Computed values

formula; symmetry; case; functional; remark; result; expt.
δ′-SrSiO₃; #14; Ag at an interstitial site; r²SCAN, against HSE06's band edges; -; "donor transition level below the conduction band minimum 1.75 eV; E_A − E_V 4.76 eV; deepest defect level measured from the nearest band edge 1.75 eV"; -
Ba₃Sr₄O₇; #166; -; r2SCAN; -; cell volume per atom 18.9 Å³/atom; -
LaZr₄S₈; #166; neutral S vacancy; r2SCAN; -; net magnetic moment of the vacancy supercell relative to the pristine supercell 0.00 Bohr magnetons; -
Pr₃Ni₄Ga₄; #71; -; r2SCAN; -; "D_calc 7.40 g/cm³; energy above the convex hull of competing phases 45 meV per atom; DOS at the Fermi level 0.79 per eV per atom"; -
CuSn₂; #225; -; r²SCAN+rVV10; -; "degree of elongation of the equilibrium particle shape 1; ECS flatness 1; mean surface energy of the equilibrium morphology 0.704 J/m2; formation energy at a particle size of 5 nm 0.181 eV/atom; Wulff crystal sphericity 0.98"; -
La₂URu₂; #127; -; r2SCAN; -; formation enthalpy -0.23 eV/atom; -
La₂Au₁₂Ga₇; #174; -; r2SCAN; -; cell volume per atom 19.0 Å³/atom; -
LaMn2Si2; I4/mmm; (105) surface; r2SCAN; -; WF 3.46 eV; -
Ca₂SnO₄; #55; -; r²SCAN (on a learned potential's structures, which DFT didn't relax again where its forces were small, with any size correction from that potential's own relaxations); -; 3D O vacancy migration barrier 1.30 eV; -
SrAlF5; P21/c; -; HSE06; -; theoretical bandgap 9.82 eV; -
NbGaSi; #43; -; r2SCAN; -; bulk modulus B_0 159 GPa; -
BaSrLaBiO₆; #2; -; HSE06; -; total magnetic moment per atom 0.00 μB per atom; -
PbSe2; I4/mcm; (301) surface; r²SCAN+rVV10; -; WF 5.08 eV; -
Rb₂Sn₂Te₃; #15; -; r²SCAN+rVV10; -; cell volume per atom 39.3 Å³/atom; -
BaIn₂Te₂Se₂; #22; -; r²SCAN+rVV10; -; "D_calc 5.37 g/cm³; energy above the convex hull of competing phases 41 meV per atom; atomization energy per atom 3.63 eV/atom"; -
CaBiScSe₄; #10; -; r²SCAN+rVV10; -; "D_calc 5.45 g/cm³; energy above the convex hull of competing phases 51 meV per atom; atomization energy per atom 4.31 eV/atom"; -
La₂Mg₂GeO₇; #113; -; r2SCAN; -; bulk modulus B_0 111 GPa; -
BiS₂; #12; -; rev-vdW-DF2; -; total magnetic moment per atom 0.00 μB per atom; -
GdCuZn₂; #63; -; r²SCAN+rVV10; -; "largest atom-resolved magnetic moment 7.11 Bohr magnetons; volume magnetization μ_0M 1.27 T; absolute value of the spin polarization at E_F 18 %; min(E_non-FM) − E_FM 21 meV per magnetic atom"; -
cubic perovskite CsCaCl₃; -; -; r²SCAN+U, scaled to measurement; -; r²SCAN+U emission energy E_em of Mn²⁺ 2.21 eV; -
CeCr2Al20; Fd-3m; -; r2SCAN; -; total magnetic moment per atom 0.13 μB per atom; -
MnPd₂; #62; -; r²SCAN, at 300 K with vibrations; -; r2SCAN volume at 300 K including vibrational effects 15.04 Å³/atom; -
Ca₂GdO₃; #164; N at an interstitial site; r2SCAN; with one O atom pushed out of its site; effective volume of one added nitrogen atom 21.8 Å^3; -
Zn₂PN₃; #36; -; DD-RSH-CAM with spin-orbit coupling; -; theoretical bandgap 4.80 eV; optical gap = 3.7 eV (at an unstated temperature, by diffuse reflectance spectroscopy, on a powder)
Li3Ag3Sn; R3m; (0001) surface; the study of adsorption in HSE06 (starting from r²SCAN+rVV10's structures); -; hybrid-DFT (HSE06) adsorption energy for *H 0.19 eV; -
Pt6CuSn; Fm-3m; -; r2SCAN; -; formation enthalpy -0.24 eV/atom; -
famatinite (Cu₃SbS₄); -; -; r²SCAN+rVV10; -; cell volume per atom 19.1 Å³/atom; volume = 19.55 Å³/atom (diffraction)
FeB-type YPt; Pnma; (210) surface; r2SCAN; on (210), next to Pt and Y; final-state energy for H₂ dissociation onto adjacent sites (r2SCAN) -0.92 eV; -
(100)-oriented Ti₃AlC₄ surface; #221; -; r2SCAN; on the TiAlC2 side of (100), O next to Ti, H to C; final-state energy for H₂O dissociation onto adjacent sites (r2SCAN) -1.12 eV; -
Pu2Pt3; Cmce; -; r2SCAN; -; cell volume per atom 21.2 Å³/atom; -
BaSb₃; #12; -; r²SCAN+rVV10; -; "G 21 GPa; elastic modulus (E) 51 GPa"; -
OsBe₇Ge₈As₁₆; #1; -; HSE06; -; theoretical bandgap 0.31 eV; -